Calculated properties

Calculations on cubic double perovskite strontium aluminum niobate ([111] axis strained uniaxially by +4.5%) with r2SCAN+D3(BJ)+SOC yield a mean atomic volume of 12.0 Å³ per atom. Calculations on trigonal TiPtS₂Se₂ in No. 164 (at 1.5 GPa) with r2SCAN+D3(BJ) yield an electronic density of states near the Fermi level (within about 0.2 eV) of 0.161 states/eV per atom. Calculations on Ti2MoAl in P4/mmm with HSE06 yield an E_form of -0.37 eV per atom. With optB88-vdW, we obtain for tetragonal Sc₂PdCu in No. 123 a bulk modulus B_0 of 103 GPa. Calculations on tetragonal Bi₂OS₂ in No. 129 (+3% (001) biaxial strain) with r2SCAN+D3(BJ) yield a lowest zone-center optical phonon frequency (negative if imaginary) of -88.00 cm⁻¹. With WC, we obtain for FeB-type TiSi in Pnma (+1.6% biaxial strain in the (100) plane, other dimensions held) an electronic density of states near the Fermi level (within about 0.2 eV) of 0.324 states/eV per atom. With SevenNet-0 (machine-learned potential), we obtain for monoclinic MnPt₂Ni₂ in No. 12 a mean atomic volume of 13.6 Å³ per atom. With PET-OMAD-S (machine-learned potential), we obtain for rhombohedral Mg₂Zn₃S₃Te₂ in No. 160 a lowest zone-center optical phonon frequency (negative if imaginary) of 24.54 cm⁻¹, a mean phonon thermal conductivity κ_ph at a temperature of 300 K of 5.252 W/m-K, a κ_lat ⊥ c at 300 K of 6.399 W/m-K, a κ_L along the c axis at 300 K of 2.957 W/m-K and an average lattice thermal conductivity of the isotopically pure crystal at 300 K of 5.426 W/m-K. In the lab, Mn3Si (Fm-3m) shows a formation enthalpy of -114 kJ/mol, or -0.295 eV/atom (298 K). Calculations on hexagonal trimanganese silicide (Mn₃Si) in No. 194 with r²SCAN (remark: not the ground state; doubtful) yield an E_form of -0.17 eV per atom. With r²SCAN, we obtain for orthorhombic RbNaAuSb in No. 40 an E_form of -0.52 eV per atom. Calculations on tetragonal lead metatantalate (PbTa₂O₆) in No. 123 with HSE06 yield a computed minimum direct band gap of 3.930 eV. Calculations on tetragonal CdCuOS in No. 129 (-1.5% (100) biaxial strain) with r2SCAN+SOC yield a computed energy gap of 0.00 eV. In experiments on FeGe (P213), the volume is 12.89 Å³/atom (diffraction). With r²SCAN, we obtain for kagome iron germanide a mean atomic volume of 14.8 Å³ per atom. Calculations on BaTiAs2 in P63/mmc with HSE06 yield a mean atomic volume of 24.4 Å³ per atom. With r²SCAN, we obtain for LaInS2 in R-3m (on the lattice of LaAuS2) an average nearest-neighbour interatomic distance of 2.584 Å and an average nearest-neighbor distance at the 2-coordinate In site of 2.511 Å. With GGA-PBEsol, we obtain for triclinic Cd₂Mg₃ZnTe₆ in No. 1 a mean atomic volume of 32.6 Å³ per atom.